With r2SCAN+rVV10, we obtain for Sn$_3$As$_2$Te$_6$ (space group R$\bar{3}$m) a magnetic moment of 0.00 μ_B/atom.

With r2SCAN+rVV10, we obtain for La$_4$ScTe$_5$ (lanthanum scandium telluride) (space group R$\bar{3}$m) a magnetic moment of 0.00 μ_B/atom.

With DFT (r2SCAN), we obtain for Sr12Lu23SbO48 (space group Cm) a magnetic moment of 0.00 μ_B/atom.

Calculations on Mg2TiO4 (space group P4322) with DFT (r2SCAN) yield a magnetic moment of 0.00 μ_B/atom.

Calculations on Al7Ta16SbO48 (space group Fmmm) with DFT (r2SCAN) (remark: the magnetic order is undecided) yield a magnetic moment of 0.03 μ_B/atom.

With DFT (r2SCAN), we obtain for YTi4N5 (space group R-3m) a magnetic moment of 0.00 μ_B/atom.

Calculations on SrNiGe (strontium nickel germanide) (space group Pnma) with DFT (r2SCAN) yield a magnetic moment of 0.00 μ_B/atom.

Calculations on Sn15SiH64 (space group P1) with rev-vdW-DF2 yield a magnetic moment of 0.00 μ_B/atom.

With r2SCAN+rVV10, we obtain for Sc3Rh5B2 (space group P4/mbm) a magnetic moment of 0.00 μ_B/atom.

With revTPSS, we obtain for breithauptite (NiSb) (space group P6$_3$/mmc) a magnetic moment of 0.00 μ_B/atom.

With DFT-PBEsol, we obtain for Hf$_2$S (hafnium sulfide) (space group P6$_3$/mmc) a magnetic moment of 0.00 μ_B/atom.

Calculations on the Sc-Rh-In compound Sc$_3$Rh$_2$In$_3$ (space group Cmcm) with DFT (r2SCAN) yield a magnetic moment of 0.00 μ_B/atom.

With DFT (r2SCAN), we obtain for PrScGe (praseodymium scandium germanide) (space group I4/mmm) (remark: 4f moments left out) a magnetic moment of 0.33 μ_B/atom. Experimentally, it has a saturation moment per atom of 0.7833 μB (polycrystal, 2 K, magnetization).

With DFT (r2SCAN), we obtain for Zr2NiGe (space group P21/m) a magnetic moment of 0.00 μ_B/atom.

Calculations on Ag5Al (space group P-62m) with DFT (r2SCAN) yield a magnetic moment of 0.00 μ_B/atom.

Calculations on Cd$_{24}$Be$_7$PdSe$_{32}$ (cadmium beryllium palladium selenide) (space group P$\bar{4}$3m) with r2SCAN+rVV10 (remark: the magnetic order is undecided) yield a magnetic moment of 0.03 μ_B/atom.